When CdHg2ZnS4 (Cm) (-0.5% uniaxial strain along [100]) is calculated with Stillinger-Weber (force field), the average volume per atom is 23.6 Å³/atom.

We ran r2SCAN on HfPd3 (Pm-3m) and found that its average volume per atom is 15.7 Å³/atom. As measured, HfPd3 (P63/mmc) has a volume of 15.57 Å³/atom (diffraction).

We ran LDA on Pb2S2SnTe (P-3m1) and found that its average volume per atom is 26.4 Å³/atom.

We ran r2SCAN on As3In7P2Sb2 (R3m) (-2.25% uniaxial strain parallel to [1-100]) and found that its average volume per atom is 29.3 Å³/atom.

When Al2As3Ga2P (Fmm2) (-0.75% biaxial strain parallel to (001)) is calculated with PET-OMat-S (machine-learned potential), the average volume per atom is 22.7 Å³/atom.

When Al2HfO5 (Cmcm) is calculated with PBEsol, the average volume per atom is 11.0 Å³/atom.

We ran PBEsol on CuF4Mg (P2_1/c) and found that its average volume per atom is 11.2 Å³/atom.

When HgMg2Se4Zn (P-4m2) is calculated with WC, the average volume per atom is 25.9 Å³/atom.

When Cu3Ti (Pmmn) is calculated with PET-OMAD-S (machine-learned potential), the average volume per atom is 12.4 Å³/atom.

We ran r2SCAN on Ag2BeGeSeTe3 (P1) and found that its average volume per atom is 27.2 Å³/atom.

We ran r²SCAN+D3(BJ) on GaLi2O4Sc (P2/m) and found that its average volume per atom is 9.3 Å³/atom.

When Sc3NbO (Pm-3m) is calculated with SevenNet-0 (machine-learned potential), the average volume per atom is 17.8 Å³/atom.

We ran r²SCAN+D3(BJ) on K3LiO2 (Ibam) and found that its average volume per atom is 19.1 Å³/atom.

We ran SevenNet-0+D3(BJ) (machine-learned potential) on S3Sn2Te (P-3m1) and found that its average volume per atom is 23.8 Å³/atom.

When Co4Ga3Ge (P4/mmm) (-0.5% uniaxial strain along [110]) is calculated with PBEsol, the average volume per atom is 11.6 Å³/atom.

When Al4ScTi2 (I4/mmm) is calculated with TM, the average volume per atom is 17.2 Å³/atom.